sX-LDA gives GaAlPSb (Pmm2) a calculated smallest direct gap of 0.690 eV.
rigid-ion Morse (force field) predicts that ilmenite-type ZnSnO3 (R-3) has a lowest optical phonon at the zone centre (negative if imaginary) of 128.9 cm⁻¹.
mTASK predicts that La2SSe2 (Immm) has a calculated band gap of 3.08 eV.
r2SCAN+rVV10 gives Pb7Se5Te2 (R-3m) an electron effective mass of 0.19 m_e.
DFT-r2SCAN gives PdPt2Bi2 (R-3m) a lattice constant a of 4.199 Å, a lattice constant c of 21.00 Å, a density of 14.21 g/cm³, a mean distance to the nearest neighbour of 2.758 Å, a shortest distance from Bi to its first shell of neighbours of 2.737 Å and a longest distance from Bi to its first shell of neighbours of 2.888 Å.
DFT-r2SCAN gives chalcopyrite copper gallium selenide (I-42d) (remark: without LO-TO splitting) a highest zone-center phonon of 248 cm-1. Measurements on it find a highest zone-centre phonon of 257 cm⁻¹ (polarised infrared reflectivity).
PBEsol+DMFT gives Ti2O (Cmcm) a largest lasting moment of a d shell in the paramagnet of 0.146 μB, a largest instantaneous moment of a d shell of 1.584 μB and a mass enhancement of the quasiparticles of 1.267.
DFT-PBEsol predicts that Sc2PbSnO6 (R3) (+3% biaxial strain in the (0001) plane) has a volume of 13.3 Å³/atom.
DFT-r2SCAN gives ordered HgS0.5Se0.5 (I4_1/amd) (2 GPa) a density of states within about 0.2 eV of the Fermi level of 0.443 states/eV per atom.
B3LYP gives wurtzite cadmium selenide a calculated band gap of 1.79 eV. Experiment gives it a band gap of 1.7 eV (bulk).
r2SCAN+D3(BJ) gives MgAl (Cmmm) (on the lattice of MgZn) a density of states within about 0.4 eV of the Fermi level of 0.338 states/eV per atom, a Drude plasma energy (mean over directions) of 8.641 eV and a resistivity times mean free path, ρλ (mean over directions) of 8.180 10⁻¹⁶ Ω m².
DFT-PBEsol predicts that Ba4ZnCuO6 (C2/m) has a calculated band gap of 0.41 eV.